At the PBEsol level, As1 Bi1 Ca1 Mn1 [I4/mmm, tetragonal] (+4.5% (001) biaxial strain) shows a net magnetization of 0.00 μB/atom.

At the vdW-DF-cx level, MgCu2-type SrAl2 [Fd-3m] shows an electronic density of states near the Fermi level (within about 0.2 eV) of 0.487 states/eV per atom.

In the lab, In1 Se2 Tl1 (I4/mcm) shows a C11 of 42.11 GPa (single crystal, ultrasonic pulse-echo overlap), a C12 of 12.59 GPa (single crystal, ultrasonic pulse-echo overlap) and a C13 of 8.93 GPa (single crystal, ultrasonic pulse-echo overlap). At the PBE level, In1 Se2 Tl1 [I4/mcm, tetragonal] shows a Hill-averaged shear modulus GH of 10.74 GPa, a Hill-averaged Young's modulus of 27.85 GPa, an elastic stiffness constant C11 of 33.82 GPa, an elastic stiffness constant C12 of 15.03 GPa and an elastic stiffness constant C13 of 11.40 GPa.

According to LDA, Ag1 Al9 Ir1 Ni1 [P4mm, tetragonal] has a volume of 14.5 Å³ per atom.